NbAl2 (I4/mmm) (at 6 GPa) was studied in PBE (remark: without LO-TO splitting), where its highest zone-center phonon frequency equals 347 cm-1.
cubic PbTiO3 (Pm-3m) was studied in r2SCAN, where its hole mass (harmonic mean over directions) equals 0.449 m_e.
Within PBE, ordered InGa0.5Al0.5O3 (R3) is found to have a mean electron effective mass of 0.23 m_e.
Within r2SCAN, ordered Rb0.5K0.5H2N (Pm) (-1.5% [100] uniaxial strain) is found to have a theoretical smallest direct gap of 2.583 eV.
Within HSEsol, a sheet of TiS2 is found to have a theoretical band gap of 0.67 eV.
In2Ge2O5 (P-3m1) was studied in r2SCAN (remark: doubtful: it includes the strain energy of another functional's geometry), where its formation energy equals -1.15 eV/atom.
AgInSe2 (P3m1) was studied in PBE, where its density of states within about 0.2 eV of the Fermi level equals 0.212 states/eV per atom.
Si6Ge5Sn (Cm) (sheared by +4.5% between the [010] and [100] axes) was studied in PBE, where its mean distance to the nearest neighbour equals 2.412 Å, its shortest distance from Sn to its first shell of neighbours equals 2.543 Å and its longest distance from Sn to its first shell of neighbours equals 2.644 Å.
Within r2SCAN, Sr2HfFeO6 (Fm-3m) is found to have a lattice constant a of 7.843 Å, a density of 6.960 g/cm³, a mean distance to the nearest neighbour of 2.075 Å, a shortest distance from Fe to its first shell of neighbours of 1.879 Å and a longest distance from Fe to its first shell of neighbours of 1.879 Å.
Within PBE+U, Sr2LuVO6 (Fm-3m) is found to have a net magnetic moment of 0.00 μB/atom.
MoSn3S8 (R-3m) was studied in r2SCAN, where its formation energy equals -0.46 eV/atom.
BaCa2Ti3O9 (Cmmm) (under biaxial strain of +1% in the (100) plane) was studied in rigid-ion Morse (force field), where its energy relative to the unstrained cell equals 2.555 meV/atom and its mean in-plane stress, positive in tension equals 3.410 GPa.
Within GLLB-SC, alpha-CsPbBr3 (-0.8% [111] uniaxial strain) is found to have a hole mass (harmonic mean over directions) of 0.200 m_e. As measured, unstrained CsPbBr3 (Pnma) has a hole mass of 0.24 m_e (single crystal, angle-resolved photoelectron spectroscopy).
Within LDA, a 2D slab of HfTe2 (same cell size and shape as VTe2) (remark: doubtful) is found to have a density of states within about 0.2 eV of the Fermi level of 0.603 states/eV per atom.
Li2FeCoP2 (P-4m2) was studied in PBE, where its volume equals 13.1 Å³/atom.
CdZn3S4 (P3m1) (+3% biaxial strain in the (0001) plane) was studied in PBEsol, where its hole mass (harmonic mean over directions) equals 0.510 m_e, its energy relative to the unstrained cell equals 13.88 meV/atom and its mean in-plane stress, positive in tension equals 3.704 GPa.
Within r2SCAN, ordered Ge0.25Si0.75 (P3m1) (under biaxial strain of +1.5% in the (0001) plane) is found to have a lowest optical phonon at the zone centre (negative if imaginary) of 94.13 cm⁻¹.
Within PBEsol, 2H-SiC (from an initial WZ structure) (remark: doubtful: it includes the strain energy of another functional's geometry) is found to have an energy relative to the P3m1 structure of 3.83 meV/atom.
Li2O (Fm-3m) was studied in r2SCAN, where its theoretical smallest direct gap equals 6.413 eV.
Within PBE+D3(BJ), CuPO2H2 (C2/m) is found to have a formation energy of -0.72 eV/atom.
Within PET-OMat-S (machine-learned potential), wurtzite BeTe (under biaxial strain of -2.25% in the (0001) plane) is found to have a volume of 21.9 Å³/atom.
ordered W0.375Mo0.625 (C2/m) was studied in LDA, where its density of states within about 0.2 eV of the Fermi level equals 0.533 states/eV per atom.
Within LDA, fluorite-type CoSi2 (Fm-3m) (+2% [111] uniaxial strain) is found to have a volume of 12.4 Å³/atom. When unstrained CoSi2 (Fm-3m) is measured, the volume is 12.87 Å³/atom (diffraction).
Within PBE+U, Mn2Cr3FeO8 (R-3m) is found to have a volume of 11.4 Å³/atom.